Calculated properties

With SCAN+rVV10, we obtain for Zr₂N₂Te (P3̄m1, trigonal) (remark: doubtful: it includes the strain energy of another functional's geometry) a relative energy E_rel (reference: P63/mmc structure) of 6.10 meV atom⁻¹.
Calculations on aluminum nitride (AlN) (Fm3̄m, cubic) (ε_[110] = -3%, uniaxial) with SCAN+rVV10 yield a m_e* of 0.36 mₑ.
Calculations on La₂BiO₂ (lanthanum bismuth oxide) (I4/mmm, tetragonal) with vdW-DF yield an electronic density of states near the Fermi level (within about 0.2 eV) of 0.173 states/eV per atom.
Calculations on C₂H₆Se₆ (P2₁/c, monoclinic) (ε_[010] = -1%, uniaxial) with PBE0 yield a computed band gap of 2.1 eV.
Calculations on intermetallic Ti₄PtNiAl₆ (Imm2, orthorhombic) with PBEsol yield a ΔH_f of -0.5 eV atom⁻¹.
With MS-B86bl, we obtain for intermetallic LaLi₂Au₃ (P4/mmm, tetragonal) an electronic density of states near the Fermi level (within about 0.2 eV) of 0.524 states/eV per atom.
With r2SCAN, we obtain for K2NaLaF6 (P4/mbm) a m_e* of 0.64 mₑ.
Calculations on Ca₃FeNb₂O₉ (calcium iron niobium oxide) (P3̄m1, trigonal) (under 6 GPa) with PBEsol (remark: doubtful) yield a computed lowest direct band-gap energy E_dir of 1.097 eV.
With MACE-MPA-0 (machine-learned potential), we obtain for Ba₂AuNiSb₂ (barium gold nickel antimonide) (P6̄m2, hexagonal) a lowest zone-center optical phonon frequency (negative if imaginary) of 34.90 1/cm.
Calculations on ordered Ge₀.₅Sn₀.₂₅Si₀.₂₅O₂ (Pmmm, orthorhombic) (ε_[001] = -2%, uniaxial) with PBEsol yield a computed lowest direct band-gap energy E_dir of 1.639 eV.
Calculations on intermetallic HfPd₂ (I4/mmm, tetragonal) with r2SCAN yield a crystallographic density D_x of 12.91 g cm⁻³, an average nearest-neighbor distance ⟨d_NN⟩ of 2.782 Å, a unit-cell edge length a of 3.398 Å, a c-axis length of 8.723 Å and an average nearest-neighbor distance at the 12-coordinate Hf site of 2.914 Å. In the lab, it shows a = 3.399, c = 8.658 Å (MoSi2 type).
Calculations on BaHfPb₂O₆ (barium hafnium lead oxide) (P4mm, tetragonal) with optPBE-vdW (remark: doubtful) yield a harmonic mean of the directional hole effective masses of 1.902 mₑ.
Calculations on ordered Sr₂Zn₀.₅Cd₀.₅Si₂OS₆ (P4̄, tetragonal) (ε_[100] = +3%, uniaxial) with HSE06 yield a computed band gap of 4.2 eV.
With LDA (VWN), we obtain for L12 Fe₃Ga a total magnetic moment per atom of 1.7 μB/atom.
Calculations on ordered Sn₀.₅Si₀.₅C₃ (Amm2, orthorhombic) (ε_[010] = +2%, uniaxial) with rev-vdW-DF2 yield a real part of the complex refractive index at 193 nm of 1.217 and a k at 193 nm of 1.079.
Calculations on SrN₆ (strontium nitride) (P2₁/m, monoclinic) with vdW-DF3-opt2 yield a ΔH_f of -0.3 eV atom⁻¹. Measurements on SrN6 (Fddd) find a formation enthalpy of 1.7 kcal/mol.
With TASK, we obtain for BaPdO₃ (barium palladium oxide) (P6₃mc, hexagonal) (lattice fixed to that of CaPdO₃) a m_e* of 1.40 mₑ.
Calculations on V₆CO₂ (P3̄1m, trigonal) with PBEsol yield a B_0 of 257 GPa.
Calculations on Co4NiCu3 (R-3m) with LDA+SOC yield an electronic density of states near the Fermi level (within about 0.2 eV) of 1.217 states/eV per atom, a largest local spin magnetic moment μ_spin of 1.501 μB and a largest single-atom μ_orb (magnitude) of 0.095 μB.
Calculations on Cu (Fm-3m) (+1.5% uniaxial strain along [001]) with r2SCAN yield a cell volume per atom of 12 A^3/atom. In the lab, unstrained Cu (Fm-3m) shows a volume of 11.79 Å³/atom (293 K, diffraction).
With GFN1-xTB (tight binding), we obtain for ordered W₀.₅Mo₀.₅S₀.₂₅Se₁.₇₅ (P3m1, trigonal) (+1% equibiaxial strain in (0001)) (remark: doubtful: it relaxed to a cell whose proportions differ from the given one's by over 8%) a harmonic mean of the directional hole effective masses of 0.834 mₑ, a strain energy E_s of 2.096 meV atom⁻¹ and a mean in-plane stress σ_∥ (positive = tensile) of 1.733 GPa.
Calculations on TaZrTi₂O₈ (tantalum zirconium titanium oxide) (P422, tetragonal) with LDA yield an electronic density of states near the Fermi level (within about 0.4 eV) of 0.498 states/eV per atom, a spin polarization P close to the Fermi level of 41.04 % and a largest local spin magnetic moment μ_spin of 0.321 μB.
With r2SCAN, we obtain for ordered TiGe₀.₅Si₀.₅O₄ (I4̄, tetragonal) (remark: doubtful) a harmonic mean of the directional hole effective masses of 1.669 mₑ.
Calculations on SrCaFeN₂ (strontium calcium iron nitride) (C2/m, monoclinic) (ε_[100] = -1.5%, uniaxial) with r2SCAN yield a cell volume per atom of 18 A^3/atom.